Simulation summary

formula; space group; system; method; remark; result; measured
Ta2Nb3N5; P-6m2; (0001) in-plane biaxial strain of -1.5%; PBE; -; "lattice constant a 2.913 angstrom; c 14.53 angstrom; ρ 11.06 g/cc; mean nearest-neighbor separation 2.219 angstrom; shortest Nb nearest-neighbour distance 2.221 angstrom; longest center-to-vertex distance in the Nb coordination polyhedron 2.229 angstrom"; -
Ge4SSe3; Pm; (001) in-plane biaxial strain of -2.4%; GLLB-SC; -; hole effective mass (harmonic mean over directions) 0.295 m0; -
rock-salt calcium monosulfide; Fm-3m; uniaxial strain ∥ [001]: +2%; WC; doubtful: it includes the strain energy of another functional's geometry; energy relative to the unstrained structure 6.001 meV atom⁻¹; -
β-lithium alanate; -; +2% strain along [001], no Poisson relaxation; PBE; -; conduction-band effective mass 0.48 m0; -
V3Al; Pm-3n; -; LDA; -; net magnetization 0.0 Bohr magnetons per atom; -
wurtzite cadmium monosulfide; -; -; WC; -; hole effective mass (harmonic mean over directions) 0.311 m0; hole mass 0.8 m_e (wurtzite)
Ta5Hf3C8; R-3m; -; PBEsol; -; cell volume per atom 11 Å3/atom; -
NaW7; P-4m2; -3% biaxial strain in the (110) plane; PET-OMAD-S (machine-learned potential); -; cell volume per atom 16 Å3/atom; -
SnPt2Te6; P-3m1; -; rev-vdW-DF2; -; calculated energy gap 0.0 eV; -
Ag2InGaS4; I-4; -0.8% uniaxial strain along [001]; PBE+D3(BJ); -; calculated direct gap E_g,dir 0.654 eV; -
Ba2BiTaO6; Pmm2; +3% uniaxial strain along [001]; GLLB-SC; -; calculated energy gap 3.6 eV; Ba2BiTaO6 (R-3): band gap 3.2 eV (film, 40 nm, optical absorption)
LiLaVO4; P4/nmm; ferromagnetically ordered; PBE; -; net magnetization 0.1 Bohr magnetons per atom; -
CrWN2; Pmm2; uniaxial strain ∥ [010]: -2%; PBEsol; -; "lattice constant a 2.750 angstrom; unit-cell parameter b 2.718 angstrom; c 4.788 angstrom; ρ 12.24 g/cc; mean nearest-neighbor separation 2.086 angstrom; shortest N nearest-neighbour distance 2.061 angstrom"; -
delafossite silver indium oxide; R-3m; -; LDA+U; -; calculated energy gap 0.4 eV; band gap 2.05 eV (3-layer polytype, powder, diffuse reflectance)
Ge3C; P3m1; -; GFN1-xTB (tight binding); -; "Hill-averaged shear modulus G_H 36.37 GPa; VRH-averaged elastic modulus E 96.71 GPa; C11 135.9 GPa; C12 76.87 GPa; C13 58.60 GPa; C33 195.9 GPa"; -
yttrium orthotantalate; P-4m2; in the InTaO4 lattice; GW (G0W0 from PBE); -; calculated energy gap 3.9 eV; unstrained YTaO4 (phase not stated): optical gap 5.2 eV (luminescence excitation spectrum)
CoRuNiSi6; P3m1; -; MACE-MPA-0 (machine-learned potential); -; incompressibility 168 GPa; -
CdAs2SnS6; -; sheet, on the lattice of CdP2SnS6; HSE06; -; electron affinity (EA) 4.2 eV; -
ScN; P63mc; on the lattice of InN; PBE; -; "C33 121.3 GPa; C44 56.80 GPa; ν (Hill average) 0.264; polycrystalline P-wave velocity 7.239 km/s; S-wave velocity of the polycrystalline material 4.102 km/s; θ_D from the mean sound velocity 537.9 K"; unstrained ScN (Fm-3m): Debye temperature 721 K
TiSiN2O; Cc; -0.5% uniaxial strain along [001]; LDA; -; calculated direct gap E_g,dir 2.393 eV; -
MgF2; Imma; -; PBEsol; -; cell volume per atom 18 Å3/atom; MgF2 (P42/mnm): volume 10.88 Å³/atom (diffraction)
NbWC; P3m1; uniaxial strain ∥ [11-20]: -0.5%; vdW-DF-C09; -; "electronic density of states near the Fermi level (within about 0.2 eV) 0.366 states/eV per atom; average electron speed at the Fermi level 6.296 10⁵ m/s; energy relative to the unstrained structure 0.462 meV atom⁻¹; uniaxial stress (tension positive) -2.154 GPa"; -
beta-gallium monoselenide; -; +3.38% shear, axes [1-100] and [0001]; LDA; -; "hole effective mass (harmonic mean over directions) 0.193 m0; energy relative to the unstrained structure 0.771 meV atom⁻¹; stress in shear 0.296 GPa"; unstrained GaSe (hexagonal, P63/mmc): hole mass 0.2 m_e (along c)
YSc2InN4; I-4m2; -; PBE; doubtful; static dielectric constant κ 83; -
MoZrTiS6; -; isolated sheet; PBE+rVV10L; -; net magnetization 0.2 Bohr magnetons per atom; -
HfSnSi2O8; I-4m2; -; LAK; -; calculated direct gap E_g,dir 3.636 eV; -
WHfS3Se; P3m1; -; rev-vdW-DF2; -; ΔE_f -1.0 eV atom⁻¹; -
Ni8As6BiSb; Fmm2; uniaxial strain ∥ [001]: +1.5%; LDA; -; electronic density of states near the Fermi level (within about 0.4 eV) 0.629 states/eV per atom; -
NaH; Fm-3m; -; PBEsol; without LO-TO splitting; highest Γ-point phonon frequency 520 1/cm; highest zone-centre phonon 500.3 cm⁻¹ (powder, zone-centre TO phonon)
VPtNi; Imm2; -; PBE; -; "lattice constant a 2.688 angstrom; unit-cell parameter b 3.658 angstrom; c 8.021 angstrom; ρ 12.83 g/cc; mean nearest-neighbor separation 2.606 angstrom"; -
TiMoSe4; -; sheet, on the lattice of WMoSe4; PBE; -; electronic density of states near the Fermi level (within about 0.2 eV) 0.550 states/eV per atom; -
Sr4Ni3Au6Hg13; P-6m2; -; PBE; -; "lattice constant a 12.93 angstrom; c 4.336 angstrom"; -